Computed values

Formula & Space group & System & Method & Remark & Result & experiment \\
\hline
rutile HfO2 & P42/mnm & - & HSEsol & - & magnetic moment 0.00 μB per atom & - \\
MnTaTe & F-43m & - & r2SCAN+rVV10 & - & volume per atom 17.3 Å3/atom & - \\
Sc4Se3S & P-3m1 & - & r2SCAN & - & magnetic moment 0.00 μB per atom & - \\
trigonal Li2SrSiTe4 & P3121 & - & r2SCAN+rVV10 & - & bulk modulus B 27 GPa & - \\
HfTaC2 & R-3m & - & PBEsol & - & magnetic moment 0.00 μB per atom & - \\
SrCa3Cd2 & P6/mmm & - & r2SCAN & - & rigidity modulus 7 GPa; Young's modulus of elasticity 20 GPa & - \\
BP & R3m & - & r2SCAN & - & ε_∞ (r2SCAN) 8.76 & BP (zinc-blende, F-43m): electronic permittivity = 8.2 \\
tetragonal ZnGaAlHfN4 & I-4 & temperature: 300 & Boltzmann equation in r2SCAN & - & Tr(κ_L)/3 (r2SCAN, T = 300 K) 31.0 W/mK; lattice thermal conductivity along the least conductive direction at 300 K (BTE, r2SCAN) 29.05 W/mK; ratio of maximum to minimum directional lattice thermal conductivity at 300 K from the Boltzmann transport equation with the r2SCAN functional 1.10; r2SCAN Boltzmann-equation mean phonon linewidth relative to frequency at 300 K 0.61 %; off-diagonal fraction κ_OD/κ_L at 300 K (BTE, r2SCAN) 0.31 % & - \\
tetragonal TaRe2B & I-4 & - & r2SCAN & - & rigidity modulus 108 GPa; Young's modulus of elasticity 291 GPa & - \\
cubic SrMgNiH4 & P213 & - & r2SCAN & - & E_form -0.49 eV/atom & - \\
monoclinic KNaGdScS4 & P21/c & - & HSE06 & - & theoretical smallest direct band-gap energy E_g,dir 3.00 eV & - \\
monoclinic Sr3Nb4O8Te & C2/m & - & PBEsol & - & magnetic moment 0.00 μB per atom & - \\
tetragonal Nb3V5O20 & P4 & - & r2SCAN+U & - & low-frequency dielectric constant 37.2 & - \\
orthorhombic Cu2In6O5Br5 & Pmmn & - & r2SCAN & - & ρ_0λ 67.5 10⁻¹⁶ Ω m²; ρλ along the best axis 44.9 10⁻¹⁶ Ω m²; current spin polarization (I_maj − I_min)/(I_maj + I_min) 0.00 % & - \\
orthorhombic CuNb2HSe2S2 & Pmma & - & r2SCAN with independent particles and HSE06's gap & - & polarization-dependent absorption edge shift 0.35 eV; ion-clamped dielectric constant within the independent-particle approximation (IPA) 12.11; photovoltaic efficiency limit for an absorber thickness of 30 nm 4.6 %; linear absorption coefficient at a wavelength of 589 nm 8.52 per μm & - \\
rhombohedral K10Cd4Si4S17 & R3c & - & r2SCAN+rVV10 & - & theoretical band gap 3.03 eV & - \\
monoclinic Bi2CoPdO5 & P2/m & - & r2SCAN+U & - & maximum atomic magnetic moment μ_max 2.49 Bohr magnetons; J_s 0.00 T; energetic preference for ferromagnetism over the lowest-lying alternative ordering -5 meV per magnetic atom & - \\
orthorhombic LaTiO3 & Pnma & - & r2SCAN & - & volume per atom 12.5 Å3/atom & volume = 12.52 Å³/atom (diffraction) \\
Ti3Be7Si2 & C2/m & - & r2SCAN & - & magnetic moment 0.00 μB per atom & - \\
hexagonal MoO2 & P63/mmc & temperature: 300 & r2SCAN+rVV10 & - & lattice thermal conductivity along the c axis at 300 K (BTE, r2SCAN) 4.02 W/mK & - \\
tetragonal NbNOF6 & P42cm & (112) face & r2SCAN+rVV10 & - & surface energy σ 0.26 J/m^2 & - \\
orthorhombic LuHfVB6 & Pbam & - & HSE06 & - & volume per atom 9.6 Å3/atom & - \\
monoclinic LiVO3 & C2/c & (110) face & r2SCAN & - & surface energy σ 0.39 J/m^2 & - \\
triclinic Ta2V4O9 & P-1 & - & Boltzmann equation in r2SCAN+U & without scattering by spins & ratio of κ_ph along the most conductive direction to that along the least conductive (300 K, Boltzmann equation, r²SCAN+U) 1.34; lowest directional κ_L at 300 K (r2SCAN+U, phonon BTE) 10.38 W/mK; directionally averaged κ_L at 300 K (BTE, r2SCAN+U) 11.82 W/mK; average lattice thermal conductivity at 300 K for a grain size of 50 nm (r2SCAN+U) 5.1 W/mK & - \\
orthorhombic ScSbO4 & Cmmm & temperature: 300 & Boltzmann equation in the hybrid HSE06 & - & direction-averaged lattice thermal conductivity κ_lat at 300 K from the HSE06 phonon BTE 34.22 W/mK; lattice contribution to the thermal conductivity at 300 K, minimized over direction (Boltzmann equation, HSE06 hybrid functional) 18.91 W/mK; HSE06 Boltzmann-transport lattice thermal conductivity anisotropy (highest/lowest direction) at 300 K 2.80; mode-averaged relative phonon linewidth ⟨Γ/ω⟩ (HSE06 + BTE, 300 K) 0.90 %; ratio of coherences' conductivity κ_C to total lattice thermal conductivity at 300 K (Boltzmann equation, HSE06) 1.00 % & - \\
orthorhombic K2PtS2 & Immm & - & r2SCAN+rVV10 & - & rigidity modulus 23 GPa; Young's modulus of elasticity 60 GPa & - \\
orthorhombic Sr2HgAs2 & Cmc21 & (001) face & r2SCAN+rVV10 & may be polar & surface energy σ 0.83 J/m^2 & - \\
tetragonal Dy2InGe2 & P4/mbm & - & r2SCAN & - & bulk modulus B 75 GPa & - \\
monoclinic AgZnF5 & C2/c & wavelength: 193 & HSE06 with independent particles & - & α at 193 nm based on the HSE06 electronic structure 35.95 per μm; electronic dielectric constant ε_∞ (HSE06, IPA) 3.11 & - \\
ScAlB4 & Cmmm & - & r2SCAN & - & magnetic moment 0.00 μB per atom & - \\
Lu3Ga3Mo2O12 & Ia-3d & - & r2SCAN+U & - & maximum atomic magnetic moment μ_max 1.76 Bohr magnetons; J_s 0.00 T; energetic preference for ferromagnetism over the lowest-lying alternative ordering -3 meV per magnetic atom & - \\
orthorhombic Ni3O4 & Cmmm & - & Boltzmann equation in r2SCAN+U & without scattering by spins & ratio of κ_ph along the most conductive direction to that along the least conductive (300 K, Boltzmann equation, r²SCAN+U) 2.04; lowest directional κ_L at 300 K (r2SCAN+U, phonon BTE) 17.40 W/mK; average κ_lat (r2SCAN+U, 300 K) 23.7 W/mK & - \\